[DFT (r2SCAN)] CaNF (C2/m, monoclinic): volume per atom = 14.2 Å³ per atom
[r²SCAN+rVV10] Mo2Sb3P2 (C2/m, monoclinic): volume per atom = 21.3 Å³ per atom
[r²SCAN+U] Mo2O5 (P4/n, tetragonal): volume per atom = 13.7 Å³ per atom
[DFT (r2SCAN)] Er2Re4Mn3B6 (R-3m): volume per atom = 12.3 Å³ per atom
[r²SCAN+rVV10] ThZr2Se3S3 (C2/m, monoclinic): volume per atom = 25.3 Å³ per atom
[DFT (r2SCAN)] Ti4V3N8 (R-3m, rhombohedral): volume per atom = 9.6 Å³ per atom
[DFT (r2SCAN)] Ta2Ru3 (P2/m): volume per atom = 15.4 Å³ per atom
[DFT (r2SCAN)] Na2Sr2Nb6W3Te3O36 (P-3m1, trigonal): volume per atom = 13.6 Å³ per atom
[r²SCAN+U+rVV10] Bi2Co2O5 (Pc, monoclinic): volume per atom = 14.2 Å³ per atom
[DFT (r2SCAN)] NbGeAs (P4/nmm, tetragonal): volume per atom = 17.0 Å³ per atom
[DFT (r2SCAN)] BaLa5Ga3 (I4/mmm, tetragonal): volume per atom = 33.2 Å³ per atom
[DFT (r2SCAN)] InVO4 (P-1): volume per atom = 11.2 Å³ per atom [observed: InVO4 (Cmcm): volume 13.53 Å³/atom (diffraction)]